Simulation summary

We ran spline MEAM (force field) on alpha-Ti (space group P63/mmc) (+0.5% biaxial strain in the (11-20) plane) and found that its volume per atom is 17.5 Å³/atom. Experimentally, unstrained Ti (P63/mmc) has a volume of 17.66 Å³/atom (diffraction).
When NiAgPd<sub>2</sub>Al<sub>2</sub> (space group P3m1, #156) is calculated with MACE-MPA-0 (machine-learned potential), the volume per atom is 14.5 Å³/atom.
We ran PBEsol on Cd2Zn5Te7 (space group R3m) (+0.5% biaxial strain in the (0001) plane) and found that its volume per atom is 29.9 Å³/atom.
When AgNaIn<sub>2</sub>Se<sub>4</sub> (space group I-42m, #121) is calculated with PBEsol, the volume per atom is 28.6 Å³/atom.
We ran PBEsol+D3 on SrB2S4 (space group Cccm) and found that its volume per atom is 18.4 Å³/atom. In experiments on SrB2S4 (R-3), the volume is 21.93 Å³/atom (diffraction).
We ran SevenNet-0 (machine-learned potential) on Ir<sub>2</sub>P<sub>5</sub>O<sub>12</sub> (space group C2/m, #12) and found that its volume per atom is 14.6 Å³/atom.
When Sc<sub>3</sub>P<sub>2</sub>Bi (space group P6<sub>3</sub>/mmc, #194) (-3% uniaxial strain along [0001]) is calculated with PET-OMat-S (machine-learned potential), the volume per atom is 20.9 Å³/atom.
We ran PET-OMat-S (machine-learned potential) on MgAgAlSe<sub>3</sub> (space group Cm, #8) and found that its volume per atom is 25.9 Å³/atom.
We ran PBEsol on ordered Cu<sub>2</sub>HgSi<sub>0.5</sub>Ge<sub>0.5</sub>S<sub>4</sub> (space group Amm2, #38) and found that its volume per atom is 19.3 Å³/atom.
We ran PBEsol on Ir<sub>3</sub>RuO<sub>8</sub> (space group Immm, #71) (+2% uniaxial strain along [100]) and found that its volume per atom is 10.5 Å³/atom.
When Co<sub>5</sub>Al (space group P-62m, #189) (-1% biaxial strain in the (0001) plane) is calculated with PET-OMat-S (machine-learned potential), the volume per atom is 11.0 Å³/atom.
When C50H60N4S2 (space group P-1) (at 4 GPa) is calculated with BEEF-vdW, the volume per atom is 8.1 Å³/atom. Experiment gives C50H60N4S2 (P-1) at ambient pressure a volume of 9.71 Å³/atom (293 K, diffraction).